Calculated properties

ThSiS$_4$ (space group I4$_1$/a, tetragonal) by PBEsol → B$_0$ 91 GPa
Nb4O3N (space group Pm-3n) by r2SCAN → B$_0$ 263 GPa
CuIn2Al2F15 (space group R-3c) by r²SCAN+rVV10 → B$_0$ 48 GPa
LiMg2GaTe4 (space group I-4) by r²SCAN+rVV10 → B$_0$ 35 GPa
InAl$_3$N$_4$ (space group I-42m, tetragonal) by r2SCAN → B$_0$ 191 GPa
Zn$_3$InAl$_5$Se$_{12}$ (space group C2, monoclinic) by r²SCAN+rVV10 → B$_0$ 46 GPa
Sc$_4$Te$_5$Se (space group C2/m, monoclinic) by r²SCAN+rVV10 → B$_0$ 42 GPa
Magnéli phase Ti6O11 (space group P-1) by r²SCAN+U → B$_0$ 192 GPa
TlMg3In5Te12 (space group C2) by r²SCAN+rVV10 → B$_0$ 27 GPa
WMnFeAl (space group F-43m, cubic) by r2SCAN → B$_0$ 266 GPa
Fe$_9$Zn (space group R-3m, rhombohedral) by r2SCAN → B$_0$ 169 GPa
Li3Ta8Ir8Al3Sn3Ge2 (space group R3m) by r2SCAN → B$_0$ 198 GPa
VO2 (space group I4/m) by r²SCAN+U → B$_0$ 148 GPa; vs experiment: VO2 (monoclinic M1, P21/c): bulk modulus 213 GPa (300 K, high-pressure powder XRD)
Cu$_6$SbAsS$_8$ (space group P-42m, tetragonal) by r2SCAN → B$_0$ 79 GPa
Sc2Zr3MoN6 (space group Cmmm) by PBEsol → B$_0$ 262 GPa
CsPr3Ru6Ir2Si6Sb2 (space group P-4m2) by r2SCAN → B$_0$ 84 GPa
Co$_2$ZrO$_6$ (space group Pbcn, orthorhombic) by r2SCAN → B$_0$ 235 GPa
Y$_2$Ag$_2$In (space group P4/mbm, tetragonal) by r2SCAN → B$_0$ 73 GPa
Cu$_3$Fe$_3$Ga$_2$Se$_8$ (space group P-4, tetragonal) by r2SCAN → B$_0$ 67 GPa
Sm$_2$FeRh$_5$B$_2$ (space group P4/mbm, tetragonal) by r2SCAN → B$_0$ 179 GPa
Dy$_2$CF$_2$ (space group P-3m1, trigonal) by r2SCAN → B$_0$ 131 GPa
RbCuSe (space group Pnma, orthorhombic) by PBEsol → B$_0$ 25 GPa
Re$_3$Pt$_4$ (space group P6$_3$/m, hexagonal) by r2SCAN → B$_0$ 310 GPa
Dy$_{16}$O$_{23}$(O$_2$) (space group P1, triclinic) by r2SCAN → B$_0$ 151 GPa